Task: estimate the PET-OMAD-S (machine-learned potential) result for TiNb2B6 [R-3m].
Answer: elastic tensor component C44 226.2 GPa, Poisson's ratio (Voigt–Reuss–Hill average) 0.162, aggregate compressional wave velocity V_P 9.082 km s⁻¹, transverse elastic wave velocity in the polycrystal 5.769 km s⁻¹ and Debye temperature from elastic constants 912.6 K

Q: What does r2SCAN+D4 give for Rb2SCl6 [Fm-3m]?
A: The low-frequency dielectric constant is 8.

Task: estimate the Tersoff (force field) result for hexagonal-diamond germanium (+2% uniaxial strain along [1-100]).
Answer: strain energy 3.976 meV per atom and applied uniaxial stress (σ > 0 for tension) 2.805 GPa

Task: estimate the LAK result for TiMoGeC3 [P3m1] (+0.8% biaxial strain in the (0001) plane).
Answer: average DOS within approximately ±0.4 eV of the Fermi level 0.161 states/eV per atom

Task: estimate the DFT (r2SCAN) result for Ca3AlO [Pm-3m] (-1% uniaxial strain along [110]) (remark: doubtful: the k-mesh, or the interpolation on it, may be too coarse).
Answer: volumetric mass density 2.428 g/cm³, shortest O–neighbor distance in the first coordination shell 2.399 Å, first-shell O bond distance (max.) 2.423 Å and strain averaged over the two transverse directions 0.212 %

Q: What does SevenNet-l3i5 (machine-learned potential) give for TaNbCo10 [C2/m]?
A: The transverse elastic wave velocity in the polycrystal is 2.563 km s⁻¹ and the Debye temperature from elastic constants is 376.9 K.

Q: What does DFT (LDA) give for Sr2Mg2SiGe [P4mm]?
A: The formation energy per atom is -0.5 eV atom⁻¹.

Q: What does DFT (r2SCAN) give for ordered In0.8Ga0.2N [Imm2]?
A: The lattice parameter along the a axis is 3.453 Å, the unit cell dimension b is 17.36 Å, the unit-cell parameter c is 4.897 Å, the volumetric mass density is 6.776 g/cm³ and the average distance from each atom to its closest neighbor is 2.077 Å.

Task: estimate the SCAN+rVV10 result for CaMn2Sn2 [I4/mmm].
Answer: total magnetic moment per atom 0.0 Bohr magnetons per atom

Task: estimate the SCAN result for rhombohedral BiAlO3 (remark: doubtful: it includes the strain energy of another functional's geometry).
Answer: formation energy per atom -2.3 eV atom⁻¹

Q: What does DFT (PBEsol) give for VTi2SiC4 [P3m1] (-1.5% uniaxial strain along [11-20], other dimensions held)?
A: The min. optical phonon freq. at Γ (imag. as negative) is 77.95 cm^-1.

Q: What does vdW-DF give for dimanganese nitride [P63/mmc] (remark: without LO-TO splitting)?
A: The highest-frequency Γ mode without LO–TO splitting is 540 cm^-1.

Task: estimate the DFT (PBEsol) result for Bi3SbS4O4 [Amm2].
Answer: G_VRH 18.49 GPa, Hill-averaged Young's modulus 51.53 GPa, ω_max(Γ) of the simulation cell 509.7 cm^-1, Poisson's ratio (Voigt–Reuss–Hill average) 0.393, aggregate compressional wave velocity V_P 3.830 km s⁻¹ and transverse elastic wave velocity in the polycrystal 1.607 km s⁻¹

Q: What does v2-sregTM give for SrCa5S6 [C2/m]?
A: The theoretical E_gap is 2.5 eV.

Task: estimate the MACE-MPA-0 (machine-learned potential) result for Y2MnCo2 [Immm].
Answer: G_VRH 30.87 GPa, Hill-averaged Young's modulus 82.19 GPa, Poisson's ratio (Voigt–Reuss–Hill average) 0.332, aggregate compressional wave velocity V_P 4.378 km s⁻¹, transverse elastic wave velocity in the polycrystal 2.198 km s⁻¹ and Debye temperature from elastic constants 278.9 K

Task: estimate the DFT (PBEsol) result for iron monosilicide [Pm-3m] (at 9 GPa).
Answer: K_0 301 GPa
In experiments on FeSi (Pm-3m), the bulk modulus is 225 GPa (powder, experimental equation of state to 67 GPa).

Q: What does HSE12s give for Cs2Hg3Zr2S8 [P-1]?
A: The theoretical minimum direct band gap is 3.150 eV.

Q: What does DFT (PBEsol) give for LiTlZrF6 [P312]?
A: The reciprocal of the direction-averaged inverse hole effective mass is 1.358 m_e, the G_VRH is 10.67 GPa, the Hill-averaged Young's modulus is 28.28 GPa, the elastic tensor component C11 is 47.16 GPa and the elastic tensor component C12 is 22.97 GPa.

Task: estimate the DFT (PBEsol) result for ScInCO [R-3m].
Answer: min. optical phonon freq. at Γ (imag. as negative) 67.43 cm^-1

Task: estimate the PET-OMat-S (machine-learned potential) result for InBPSb [Pmm2].
Answer: volume per atom 21 Å3/atom

Task: estimate the DFT (r2SCAN) result for cesium hexafluorotitanate [P-3m1] (on the lattice of Cs2HfF6) (remark: doubtful: two programs disagree under PBEsol; without LO-TO splitting).
Answer: highest-frequency Γ mode without LO–TO splitting 581 cm^-1

Q: What does DFT (r2SCAN) give for WP4 [C2/m]?
A: The average DOS within approximately ±0.2 eV of the Fermi level is 0.282 states/eV per atom, the Drude plasma energy ħω_p averaged over directions is 3.429 eV and the directionally averaged resistivity–mean free path product is 22.44 10⁻¹⁶ Ω m².

Q: What does DFT (PBEsol) give for MgZn3Se3Te [Amm2] (+1.5% biaxial strain in the (001) plane)?
A: The min. optical phonon freq. at Γ (imag. as negative) is 47.64 cm^-1.

Q: What does hybrid DFT (HSE06) give for PdSn2 [Fm-3m] (-3% uniaxial strain along [001])?
A: The theoretical E_gap is 0.0 eV.
Experiment gives unstrained PdSn2 (I41/acd) a band gap of 0 eV (a metal, no gap).

Task: estimate the DFT (PBEsol) result for HfTi2NbN4 [Pmm2].
Answer: average DOS within approximately ±0.2 eV of the Fermi level 0.425 states/eV per atom, G_VRH 163.6 GPa, Hill-averaged Young's modulus 415.2 GPa, Poisson's ratio (Voigt–Reuss–Hill average) 0.269, aggregate compressional wave velocity V_P 7.738 km s⁻¹ and transverse elastic wave velocity in the polycrystal 4.352 km s⁻¹

Q: What does DFT (PBEsol) give for PdNi3Si4 [Amm2] (remark: without LO-TO splitting)?
A: The highest-frequency Γ mode without LO–TO splitting is 431 cm^-1.

Task: estimate the DFT (r2SCAN) result for Ca2CdTeO6 [Fm-3m] (remark: doubtful).
Answer: reciprocal of the direction-averaged inverse hole effective mass 1.288 m_e

Q: What does r2SCAN+D4 give for Mg3Zn3SSe2Te3 [Pm]?
A: The mean high-frequency relative permittivity is 5.742 and the mean long-wavelength refractive index is 2.396.

Task: estimate the DFT (PBEsol) result for LiNbO3-type zinc metatitanate [R3c] (-1.5% uniaxial strain along [0001]).
Answer: strain energy 1.431 meV per atom and applied uniaxial stress (σ > 0 for tension) -2.994 GPa

Task: estimate the HISS+SOC result for NaAg4Cl5 [I4/mmm].
Answer: min. optical phonon freq. at Γ (imag. as negative) 26.10 cm^-1

Task: estimate the WC result for Sr2Au2HfSe5 [C2/m] (remark: doubtful: it includes the strain energy of another functional's geometry).
Answer: formation energy per atom -1.1 eV atom⁻¹

Q: What does MACE-MPA-0 (machine-learned potential) give for Ti2Nb5 [R-3m] (remark: without LO-TO splitting)?
A: The highest-frequency Γ mode without LO–TO splitting is 214 cm^-1.